Computed values

PBE run on trilayer nickelate La438, -1% (100) biaxial strain (remark: doubtful) finished: net spin moment = 0.1 μB per atom
revPBE run on BeAl in P-6m2, at 4 GPa finished: near-Fermi-level density of states (DOS, window half-width ≈ 0.2 eV) = 0.366 states/eV per atom, average electron speed at the Fermi level = 12.12 10⁵ m/s
PBEsol run on Nb6AlSb in Pm-3 finished: lattice constant a = 5.191 Å, density = 8.381 g/cm3, mean nearest-neighbour distance = 2.635 Å
r²SCAN run on Ni3Au2Cd3 in No. 47 finished: computed electronic band gap = 0.0 eV
PBE run on Ca3AsPO8 in R3m, +1% uniaxial strain along [11-20] finished: computed electronic band gap = 4.3 eV
PBEsol run on SrCaF4 in R-3m finished: lowest zone-center optical phonon frequency (negative if imaginary) = 115.4 cm⁻¹
PBEsol run on La2NiZnO6 in No. 148, -1.5% uniaxial strain parallel to [0001] finished: computed lowest direct band-gap energy E_dir = 1.012 eV
PBE run on YAlBN3 in No. 156 finished: orientationally averaged effective hole mass (harmonic average) = 0.815 mₑ
PBEsol run on SnO2 in P42/nmc, on the lattice of ZrO2 finished: computed lowest direct band-gap energy E_dir = 1.109 eV; vs observed: unstrained SnO2 (P42/mnm): band gap = 3.5 eV (approximate)
GW (G0W0 from PBE) run on InAlN2 in No. 156 finished: computed electronic band gap = 1.9 eV; vs observed: Al0.5In0.5N (alloy, wurtzite, P63mc): optical gap = 2.56 eV (film, sputtered on sapphire, degenerate n-type 10^20-10^21 cm-3, Burstein-Moss shifted)
MACE-MPA-0 (machine-learned potential) run on ZrNbN2 in No. 187, -0.5% (0001) biaxial strain finished: V/N = 11 Å^3/atom
PBEsol run on BaCdAsF in No. 129 finished: density = 6.286 g/cm3, mean nearest-neighbour distance = 2.701 Å, lattice constant a = 4.379 Å, cell parameter along the c axis = 9.467 Å, mean distance d_avg of the 4 nearest atoms from the As site = 2.761 Å; vs observed: a = 4.401 Å (powder)